DFT (PBEsol) gives Co2PtCu (Pmmm) a volume per atom of 12.0 Å^3/atom. r2SCAN meta-GGA gives Ag2Co3Mo2 (No. 160) a volume per atom of 14.3 Å^3/atom. MACE-MPA-0 (machine-learned potential) gives TeTl (No. 140) a volume per atom of 35.7 Å^3/atom. Experimentally, TeTl (P42/nmc) has a volume of 31.97 Å³/atom (diffraction). DFT-LDA predicts that Tl2LiMnH6 (P-3m1) (at 6 GPa) has a volume per atom of 9.1 Å^3/atom. SOGGA gives rhombohedral Al4C3 a volume per atom of 11.4 Å^3/atom. In experiments on it, the volume is 11.42 Å³/atom (diffraction). rev-vdW-DF2 predicts that Pt2Se10Sn2Ti (No. 12) has a volume per atom of 23.5 Å^3/atom. r2SCAN meta-GGA gives Ba2Sb3AsP2 (P1) a volume per atom of 31.3 Å^3/atom. r2SCAN meta-GGA gives Ni2Zr (No. 227) a volume per atom of 13.8 Å^3/atom. Experiment gives it a volume of 13.78 Å³/atom (diffraction). PET-OMat-S+D3(BJ) (machine-learned potential) predicts that SO4 (C2/c) has a volume per atom of 16.8 Å^3/atom. Experimentally, SO4 (F-43m) has a volume of 17.67 Å³/atom (diffraction). r2SCAN+rVV10 predicts that Ir3Zn4 (No. 166) has a volume per atom of 14.6 Å^3/atom. DFT (PBEsol) gives YPd4Cu2Si (R-3m) (-0.75% biaxial strain in the (0001) plane) a volume per atom of 14.8 Å^3/atom. PET-OMat-S (machine-learned potential) gives Au9InSn2 (No. 123) a volume per atom of 19.5 Å^3/atom. SevenNet-l3i5 (machine-learned potential) predicts that Ba2PVN4 (P4mm) has a volume per atom of 15.5 Å^3/atom. DFT (PBEsol) gives AlB2Mn2 MAB phase (No. 65) (-1.2% (001) biaxial strain) a volume per atom of 8.7 Å^3/atom. Experiment gives unstrained AlB2Mn2 (Cmmm) a volume of 9.35 Å³/atom (diffraction). HSE06 hybrid DFT gives GeNa2SnZn2 (No. 187) a volume per atom of 21.2 Å^3/atom. SevenNet-0 (machine-learned potential) predicts that CoPt3 (No. 129) has a volume per atom of 14.7 Å^3/atom. In experiments on CoPt3 (Pm-3m), the volume is 14.06 Å³/atom (diffraction). MACE-MPA-0+D3(BJ) (machine-learned potential) gives Kr (Fm-3m) a volume per atom of 49.0 Å^3/atom. WC gives B2Cs4LiNaP4 (No. 8) a volume per atom of 29.6 Å^3/atom. DFT (PBEsol) predicts that Ag2RaS4Si (No. 23) has a volume per atom of 23.1 Å^3/atom. DFT (PBEsol) gives HfS2 (Pca21) a volume per atom of 19.2 Å^3/atom. r2SCAN meta-GGA predicts that C5Si4W (No. 156) has a volume per atom of 10.9 Å^3/atom. r2SCAN meta-GGA predicts that CoNi7Si2 (No. 139) (remark: not the ground state) has a volume per atom of 11.5 Å^3/atom. MS-PBEl gives AgAl5NiRh (No. 156) a volume per atom of 15.3 Å^3/atom. r2SCAN meta-GGA gives AgCrTe2 (R-3m) a volume per atom of 28.8 Å^3/atom.